First-principles data

With HSEsol, we obtain for Ti₃Te₂S₂Cl₄ (space group #10) a formation enthalpy of -1.40 eV/atom.
Calculations on ScMn₂RbTe₄ (space group #67) with r²SCAN+rVV10 yield a formation enthalpy of -0.87 eV/atom.
With r²SCAN+rVV10, we obtain for VCuRb₂S₄ (space group #22) a formation enthalpy of -1.21 eV/atom.
Calculations on Tl2HgF6 (space group P4/nmm) with DFT-r2SCAN yield a formation enthalpy of -1.81 eV/atom.
With DFT-PBE, we obtain for MnPCl₈ (space group #82) a formation enthalpy of -0.80 eV/atom.
Calculations on Ca₉Li (space group #166) with DFT-r2SCAN yield a formation enthalpy of 0.04 eV/atom.
With DFT-r2SCAN, we obtain for SnHf₂O₆ (space group #60) a formation enthalpy of -3.13 eV/atom.
With DFT-PBE, we obtain for LiBH₄ (space group #216) a formation enthalpy of -0.27 eV/atom. When LiBH4 (Pnma) is measured, the formation enthalpy is -190 kJ/mol (at 298 K, by solution calorimetry).